Simulation summary

aeschynite-type CaTa₂O₆
functional: HSE06, corrected for spin-orbit coupling
formation enthalpy: -3.12 eV/atom

CdSiO₃ [P2₁/c, No. 14]
functional: PET-MAD (a learned potential that was trained on r2SCAN), at its own relaxed structure and not DFT's
formation enthalpy: -2.37 eV/atom
experiment: formation enthalpy -1189 kJ/mol (monoclinic, 298 K)

antifluorite Mg2Ge [Fm-3m], on the r2SCAN structure
functional: RPA
formation enthalpy: -0.38 eV/atom
experiment: formation enthalpy -115 kJ/mol (CaF2 type (C1), 298 K)

CeCu2Si2 [I4/mmm]
functional: PBE+D3
formation enthalpy: -0.59 eV/atom

1T-PdTe₂
functional: r2SCAN0
formation enthalpy: -0.36 eV/atom
experiment: formation enthalpy -75.75 kJ/mol (298.15 K, solution calorimetry)

Cs₂AgSbCl₆ double perovskite [Fm-3m, No. 225]
functional: r2SCAN+rVV10, corrected for spin-orbit coupling
formation enthalpy: -1.58 eV/atom

alpha-VIr
functional: vdW-DF2
formation enthalpy: -0.53 eV/atom

Yb₂Ni₁₂P₇ [P-6, No. 174]
functional: DFT-PBEsol
formation enthalpy: -0.83 eV/atom

KAg₂SbS₃ [P-1, No. 2]
functional: vdW-DF2
formation enthalpy: -0.56 eV/atom

Ba₂CuTeO₆ [C2/m, No. 12]
functional: DFT-PBE
remark: it relaxed far from the starting structure
formation enthalpy: -1.77 eV/atom

NiPS3 [C2/m]
functional: DFT (LDA)
formation enthalpy: -0.30 eV/atom

InAs
functional: PBE0
formation enthalpy: -0.37 eV/atom
experiment: formation enthalpy -58.6 kJ/mol (298 K)

Ba3MgSb2O9 [P63/mmc]
functional: PBE+D3
formation enthalpy: -2.37 eV/atom

USi₃ [Pm-3m, No. 221]
functional: SCAN
formation enthalpy: -0.21 eV/atom
experiment: formation enthalpy -132.2 kJ/mol (direct-reaction calorimetry)

V₂CAs MAX phase
functional: LAK
formation enthalpy: -0.47 eV/atom

A15 Nb₃Ir
functional: DFT-PBEsol
formation enthalpy: -0.42 eV/atom

tetragonal scheelite BiVO₄
functional: BLYP
formation enthalpy: -2.04 eV/atom

ZrI₃ [Pmmn, No. 59]
functional: DFT-r2SCAN
formation enthalpy: -1.14 eV/atom
experiment: ZrI3 (phase not stated): formation enthalpy -397.48 kJ/mol, or -1.0299 eV/atom (298 K)

magnetite (Fe₃O₄) [Fd-3m, No. 227]
functional: r2SCAN+U
formation enthalpy: -1.65 eV/atom
experiment: formation enthalpy -1120.9 kJ/mol (magnetite, 298.15 K)

Ba₃Ho₂P₄S₁₆ [Pbcn, No. 60]
functional: r2SCANh
formation enthalpy: -1.41 eV/atom

TmNi₂B₂C [I4/mmm, No. 139]
functional: revPBE
formation enthalpy: -0.50 eV/atom

SnNb2O6 [C2/c]
functional: B3LYP
formation enthalpy: -2.61 eV/atom

spinel CoCr₂O₄ [Fd-3m, No. 227]
functional: revPBE
formation enthalpy: -1.55 eV/atom
experiment: formation enthalpy -1438 kJ/mol (298 K)

alpha-ThSi2-type LaSi₂
functional: BEEF-vdW
formation enthalpy: -0.64 eV/atom
experiment: formation enthalpy -44.4 kcal/mol, or -0.642 eV/atom (298 K)